Crystal & Symmetry & Case & experiment & Theory & Incompressibility [GPa] \\
\hline
HfVNb2Si8 & Imm2 & - & - & MACE-MPA-0 (machine-learned potential) & 159 \\
CdHg₂Zn₃Te₆ & No. 8 & - & - & Stillinger-Weber (force field) & 49 \\
Pt & - & - & bulk modulus 276 GPa (fcc, 298 K, annealed) & MACE-MPA-0 (machine-learned potential) & 250 \\
Heusler MnRh2Sn & Fm-3m & - & - & DFT (PBE) & 172 \\
AlNbO4 & P21/c & - & - & SevenNet-0 (machine-learned potential) & 253 \\
MnFeCo & No. 107 & - & - & MEAM (force field) & 176 \\
Zn5S2Se2Te & R3m & - & - & Stillinger-Weber (force field) & 88 \\
InSc₅GaN₇ & No. 8 & - & - & PET-OMat-S+D3(BJ) (machine-learned potential) & 200 \\
Ba₂SbVO₆ & No. 123 & - & - & PET-OMat-S (machine-learned potential) & 135 \\
La3PbC & Pm-3m & - & - & PET-MAD-S 1.6 (machine-learned potential) & 65 \\
Cu5NiSn2 & Pmm2 & - & - & SevenNet-0 (machine-learned potential) & 121 \\
SnC₇ & No. 215 & - & - & r2SCAN meta-GGA & 279 \\
HfPtSe₄ & No. 10 & - & - & PET-MAD-S 1.6+D3(BJ) (machine-learned potential) & 36 \\
Mg₂Zn₅S₆Se & No. 160 & - & - & SevenNet-l3i5 (machine-learned potential) & 63 \\
Pd & Fm-3m & - & bulk modulus 176 GPa (polycrystal) & AM05 & 202 \\
Sn₃N₄ & No. 220 & - & Sn3N4 (γ, spinel, Fd-3m): bulk modulus 149 GPa (equation of state) & DFT-LDA & 76 \\
S & No. 152 & - & S (Fddd): bulk modulus 7.8 GPa (298 K) & DFT (PBEsol) & 12 \\
AlWN₂ & No. 194 & - & - & SevenNet-l3i5 (machine-learned potential) & 291 \\
ordered In₀.₅Ga₀.₂₅Al₀.₂₅O & No. 164 & - & - & DFT (PBE) & 136 \\
TiAl₃ & No. 25 & - & TiAl3 (I4/mmm): bulk modulus 97 GPa (ultrasonic pulse echo) & DFT (PBEsol) & 104 \\
SnSi5Ge6 & P3m1 & - & - & PET-OMat-S (machine-learned potential) & 66 \\
wurtzite MgO & - & on the lattice of ZnO & unstrained MgO (rock salt, Fm-3m): bulk modulus 162.8 GPa (single crystal, 300 K, Brillouin light scattering with XRD) & PBE+D3 & 124 \\
KTiHf₂O₆ & No. 12 & - & - & MACE-MPA-0 (machine-learned potential) & 87 \\
ordered Ga₁.₅Al₀.₅NP & No. 156 & - & - & PET-OMat-S (machine-learned potential) & 105 \\
rock-salt MgSe & Fm-3m & - & bulk modulus 62.8 GPa (powder, energy-dispersive X-ray diffraction under pressure) & MACE-MPA-0 (machine-learned potential) & 62 \\
Ta2WCN2 & P3m1 & - & - & SevenNet-l3i5 (machine-learned potential) & 342 \\
TaRhCo₂ & No. 123 & - & - & DFT (PBEsol) & 279 \\
rock-salt TaC & Fm-3m & - & bulk modulus 283 GPa (rock salt, single crystal, from measured single-crystal elastic constants) & PET-OMat-S (machine-learned potential) & 323 \\
CoPt3Ge2Si2 & Pm & - & - & MACE-MPA-0 (machine-learned potential) & 171 \\
wurtzite AlP & - & - & AlP (F-43m): bulk modulus 95 GPa & PET-OMAD-S (machine-learned potential) & 82 \\
Ru3Rh & P-6m2 & - & - & r2SCAN meta-GGA & 322 \\
RbAgS & No. 129 & - & - & DFT (PBEsol) & 31 \\